MnFe2TiO6 (R3) was studied in r2SCAN+U, where its volume per atom equals 10.5 Å3/atom.
Ca2Pt3O8 (R-3m) was studied in r2SCAN meta-GGA, where its volume per atom equals 13.2 Å3/atom. As measured, it has a volume of 13.13 Å³/atom (diffraction).